Simulation summary

delafossite AlCuO2 (R-3m), under uniaxial strain of +1% in the [0001] direction; r2SCAN (remark: without LO-TO splitting); top zone-centre optical mode 761 cm^-1; vs experiment: unstrained AlCuO2 (rhombohedral delafossite, R-3m): highest zone-centre phonon 767.2 cm⁻¹ (Raman spectroscopy)
AgCuBeSiS4 (I-4); r2SCAN; average ε∞ 6.237; directionally averaged long-wavelength refractive index 2.497
Mg-Ir-Ru-In compound Mg3Ir2RuIn3 (P-62m); HSE06; density of states N(E) averaged over approximately EF ± 0.2 eV 0.384 states/eV per atom
barium scandium oxide Ba3Sc4O9 (R-3); MACE-MPA-0 (machine-learned potential) (remark: without LO-TO splitting); top zone-centre optical mode 686 cm^-1
hafnium gallium phosphide Hf2GaP (Cmcm); rev-vdW-DF2 (remark: doubtful: it includes the strain energy of another functional's geometry); enthalpy of formation -0.91 eV/atom
cobalt germanide CoGe2 (Fm-3m); optB88-vdW (remark: doubtful); density of states N(E) averaged over approximately EF ± 0.4 eV 0.490 states/eV per atom
magnesium zinc silicide MgZnSi (P-62m); HSE06 (remark: without LO-TO splitting); top zone-centre optical mode 267 cm^-1
barium palladium oxide BaPdO3 (P6322), same cell size and shape as CaPdO3; SCAN+rVV10; theoretical energy band gap 2.06 eV
MgBeSn2As4 (I-4); PET-OMAD-S (machine-learned potential) (remark: without LO-TO splitting); top zone-centre optical mode 493 cm^-1
VW3CN (Imm2), +3% biaxial strain parallel to (010); r2SCAN-L; density of states N(E) averaged over approximately EF ± 0.2 eV 0.430 states/eV per atom
La-Y-Al compound LaYAl2 (Amm2), same cell size and shape as LaYGa2; r2SCAN; mean distance to the closest neighbouring atom 2.878 angstrom
magnesium zinc sulfide MgZnS2 (Pmc21); PET-MAD-S 1.6 (machine-learned potential); volume 21.1 Å³ per atom